Q: What does PBE give for InO₄ScZn (space group R3m) ((0001) plane strained biaxially by +1%)?
A: The energy relative to the unstrained cell is 2.193 meV/atom and the mean in-plane stress, positive in tension is 2.843 GPa.

When unstrained Bi (R-3m) is measured, the volume is 35.38 Å³/atom (diffraction).
Task: estimate the PET-MAD-S 1.6 (machine-learned potential) result for Bi-I ((0001) plane strained biaxially by +0.75%).
Answer: volume 36.9 Å³/atom

Task: estimate the WC result for a sheet of CrPCl (+3% uniaxial strain in its plane, at right angles to a shortest lattice vector).
Answer: largest spin moment on one atom 2.371 μB, energy relative to the unstrained cell 4.996 meV/atom and uniaxial stress, positive in tension 1.547 N/m

Q: What does MACE-MPA-0 (machine-learned potential) give for Ga₂InSb₃ (space group C222₁)?
A: The formation energy is -0.14 eV/atom.

Q: What does PET-OMAD-S (machine-learned potential) give for In₃S₃Sb (space group R3c)?
A: The volume is 24.5 Å³/atom.

Task: estimate the MS2 result for In4SeS3 (space group Pm).
Answer: theoretical smallest direct gap 1.685 eV

Task: estimate the EAM (force field) result for AlCuTi₂ (space group Cmmm).
Answer: volume 16.0 Å³/atom

Q: What does MACE-MPA-0 (machine-learned potential) give for As₂HfLi₅N (space group P4/mmm)?
A: The formation energy is -0.79 eV/atom.

Task: estimate the LDA result for As₃In₄Sb (space group Cm) ((001) plane strained biaxially by -1%).
Answer: energy relative to the unstrained cell 1.666 meV/atom and mean in-plane stress, positive in tension -0.935 GPa

Task: estimate the PBE result for ScAgV2O6 (space group I-42m).
Answer: theoretical band gap 0.00 eV

Task: estimate the MACE-MPA-0 (machine-learned potential) result for CaBi3 (space group Pm-3m).
Answer: formation energy -0.40 eV/atom

Q: What does PBE give for TaSnSe4 (space group P-3m1) (+3% biaxial strain in the (0001) plane)?
A: The density of states within about 0.2 eV of the Fermi level is 0.395 states/eV per atom.

Task: estimate the r2SCAN result for MgAgAs-type AuScSn (+3% [001] uniaxial strain, lateral dimensions fixed).
Answer: energy relative to the unstrained cell 8.940 meV/atom and uniaxial stress, positive in tension 4.093 GPa

Task: estimate the PBEsol0 result for HfO₄Si (space group C2).
Answer: theoretical smallest direct gap 7.111 eV

Task: estimate the PBEsol result for Li₁₂MoN₈Re (space group P4̄m2) (remark: doubtful).
Answer: largest spin moment on one atom 0.511 μB

Task: estimate the PBEsol result for CdNaO₂ (space group R3̄m).
Answer: volume 12.8 Å³/atom

Task: estimate the r2SCAN+rVV10 result for PbCaZr2O6 (space group Cmmm).
Answer: transverse speed of sound in a polycrystal 3.754 km/s and elastic Debye temperature 521.0 K

Task: estimate the MACE-MPA-0 (machine-learned potential) result for NaYC2O6 (space group C2) (remark: without LO-TO splitting).
Answer: highest zone-center phonon frequency 1458 cm-1

Q: What does PBEsol give for HfO₄Ti (space group Pmn2₁) (-1.5% [010] uniaxial strain) (remark: doubtful)?
A: The hole mass (harmonic mean over directions) is 4.015 m_e.

Task: estimate the SCAN result for CuPt-ordered AsGa₂P (space group R3m) (ε_biax = +2% in the (0001) plane, all other strains zero).
Answer: energy relative to the unstrained cell 10.65 meV/atom and mean in-plane stress, positive in tension 3.780 GPa

As measured, AlSb (F-43m) has a smallest direct gap of 2.22 eV (single crystal, 300 K, p-type, electroreflectance).
Task: estimate the HSE06 result for cubic AlSb (-2.4% [110] uniaxial strain).
Answer: theoretical smallest direct gap 2.287 eV

Task: estimate the rigid-ion Morse (force field) result for Ca₂O₆SnZr (space group I4/m).
Answer: lowest optical phonon at the zone centre (negative if imaginary) -157.4 cm⁻¹

Q: What does SevenNet-0 (machine-learned potential) give for LaLiMgP₂ (space group Pmmm) (remark: doubtful: it relaxed to a cell whose proportions differ from the given one's by over 8%)?
A: The bulk modulus is 60 GPa.

Task: estimate the HSE06@PBE result for BiLi₂NbO₆ (space group R3) (-1% [0001] uniaxial strain).
Answer: theoretical band gap 3.02 eV